{"compound": "Ta2CO", "space_group": "P3m1", "method": "DFT (r2SCAN)", "ρλ product along [001] [10⁻¹⁶ Ω m²]": 107.4}
{"compound": "SrC2-II", "observed": "SrC2 (I4/mmm): highest zone-centre phonon 1850 cm⁻¹ (powder)", "method": "DFT (PBEsol)", "remark": "without LO-TO splitting", "ω_max(Γ) [cm⁻¹]": 1874}
{"compound": "PbGa2Br6", "space_group": "R3", "method": "HSE06+D3", "computed Eg (direct) [eV]": 3.426}
{"compound": "Ni6CuNb", "space_group": "Cmmm", "system": "pressurized to 4 GPa", "method": "r2SCAN+SOC", "cell volume per atom [Å^3/atom]": 11.2}
{"compound": "SnTaNbSe6", "space_group": "P3m1", "method": "hybrid DFT (HSE06)", "average DOS within approximately ±0.2 eV of the Fermi level [states/eV per atom]": 0.398}
{"compound": "AlScYN3", "space_group": "P3m1", "system": "+2.4% [1-100] uniaxial strain, lateral dimensions fixed", "method": "hybrid DFT (HSE06)", "computed band-gap energy [eV]": 1.36}
{"compound": "CaSbS2Br", "space_group": "C2/m", "method": "rev-vdW-DF2", "heat of formation [eV/atom]": -1.36}
{"compound": "Ag2MgBaTe2F2", "space_group": "P4mm", "method": "DFT (r2SCAN)", "hole effective mass (harmonic mean over directions) [m_0]": 0.587}
{"compound": "CoNbSi", "space_group": "F-43m", "system": "[111] axis strained uniaxially by +1.5%", "method": "BEEF-vdW", "E(ε) − E(0) [meV per atom]": 2.527, "uniaxial normal stress (compression negative) [GPa]": 3.892}
{"compound": "Nb2VTiO8", "space_group": "Immm", "method": "hybrid DFT (HSE06)", "heat of formation [eV/atom]": -2.84}
{"compound": "MgBiO3", "space_group": "R-3", "system": "+2% biaxial strain in the (10-10) plane, other dimensions held", "method": "BEEF-vdW", "computed Eg (direct) [eV]": 0.674}
{"compound": "Co2PtNi", "space_group": "I4/mmm", "system": "-2% biaxial strain in the (100) plane", "method": "EAM (force field)", "E(ε) − E(0) [meV per atom]": 5.002, "half-trace of the in-plane stress tensor (compression negative) [GPa]": -3.620}
{"compound": "WO3", "space_group": "P2_1/c", "observed": "WO3 (P4/nmm): volume 13.83 Å³/atom (diffraction)", "method": "DFT (PBEsol)", "cell volume per atom [Å^3/atom]": 13.6}
{"compound": "BiNa2Rb", "space_group": "Fm-3m", "method": "r2SCAN+D3(BJ)", "heat of formation [eV/atom]": -0.53}
{"compound": "SnTiS4", "space_group": "P3m1", "system": "ε_biax = -3% in the (0001) plane, all other strains zero", "method": "HISS", "computed Eg (direct) [eV]": 1.691}
{"compound": "Al2Ga2Zn4CaLi", "space_group": "C222", "method": "WC", "heat of formation [eV/atom]": -0.18}
{"compound": "Zn3CdS3Te", "space_group": "P3m1", "system": "[1-100] axis strained uniaxially by +1.5%", "method": "DFT (r2SCAN)", "E(ε) − E(0) [meV per atom]": 1.153, "uniaxial normal stress (compression negative) [GPa]": 1.064}
{"compound": "SiAsS", "space_group": "P-1", "system": "[100] axis strained uniaxially by -1.2%", "method": "PET-MAD-S 1.6+D3(BJ) (machine-learned potential)", "E(ε) − E(0) [meV per atom]": 0.317, "uniaxial normal stress (compression negative) [GPa]": -0.365}
{"compound": "Cd4BeMgSe2Te4", "space_group": "C2", "method": "OFR2", "cell volume per atom [Å^3/atom]": 29.5}
{"compound": "InAl3P3Bi", "space_group": "P3m1", "system": "pressurized to 4.5 GPa", "method": "hybrid DFT (HSE06)", "remark": "doubtful", "computed Eg (direct) [eV]": 0.385}
{"compound": "SnAgZr4C2", "space_group": "P-6m2", "method": "DFT (PBEsol)", "remark": "doubtful", "c-axis electron-phonon resistivity at room temperature [uOhm cm]": 104.7, "electron-phonon coupling parameter": 0.563}
{"compound": "AuCs2Cl", "space_group": "Cmcm", "system": "ε_biax = +2.4% in the (001) plane, all other strains zero", "method": "DFT (r2SCAN)", "E(ε) − E(0) [meV per atom]": 4.223, "half-trace of the in-plane stress tensor (compression negative) [GPa]": 0.633}
{"compound": "In4AgAu", "space_group": "P4/mmm", "method": "TM", "average DOS within approximately ±0.4 eV of the Fermi level [states/eV per atom]": 0.343}
{"compound": "GaPd3Mg2", "space_group": "P-3m1", "method": "hybrid DFT (HSE06)", "average DOS within approximately ±0.2 eV of the Fermi level [states/eV per atom]": 0.314}
{"compound": "ZnAu2SiTe4", "space_group": "I-4", "method": "MACE-MPA-0 (machine-learned potential)", "remark": "without LO-TO splitting", "ω_max(Γ) [cm⁻¹]": 269}
{"compound": "1T-SnSe2", "space_group": "P-3m1", "system": "+2.25% shear strain between [11-20] and [0001]", "observed": "unstrained SnSe2 (CdI2 type, P-3m1): smallest direct gap 1.62 eV (single crystal, 300 K, forbidden direct transitions, optical absorption edge)", "method": "HSE06+D3", "computed Eg (direct) [eV]": 1.953, "E(ε) − E(0) [meV per atom]": 0.249, "shear stress [GPa]": 0.132}
{"compound": "AlZn2NaTe4", "space_group": "I-42m", "method": "optPBE-vdW", "cell volume per atom [Å^3/atom]": 32.4}
{"compound": "YCuS2", "space_group": "P-421m", "method": "MS1", "CBM effective mass [m_0]": 0.40}
{"compound": "Ag4CuAl5", "space_group": "P-6m2", "method": "DFT (r2SCAN)", "lattice parameter along the a axis [Å]": 2.901, "unit-cell edge length c [Å]": 21.67, "density [g/cc]": 6.623, "mean nearest-neighbour (NN) spacing [Å]": 2.715}
{"compound": "Sc2Rb2F4Br3Cl", "space_group": "I4mm", "system": "ε_biax = -4.5% in the (001) plane, all other strains zero", "method": "DFT (PBEsol)", "computed band-gap energy [eV]": 3.60}
{"compound": "AuIr2Mg6", "space_group": "P-3m1", "method": "DFT (r2SCAN)", "e-ph resistivity at room temperature (I ∥ ab) [uOhm cm]": 16.09, "c-axis electron-phonon resistivity at room temperature [uOhm cm]": 23.66, "electron-phonon coupling parameter": 0.496, "mean free path le of conduction electrons at room temperature [nm]": 11.51}
{"compound": "Sc6In2O", "space_group": "Fm-3m", "method": "MACE-MPA-0 (machine-learned potential)", "lowest zone-center optical phonon frequency (negative if imaginary) [cm⁻¹]": 100.8}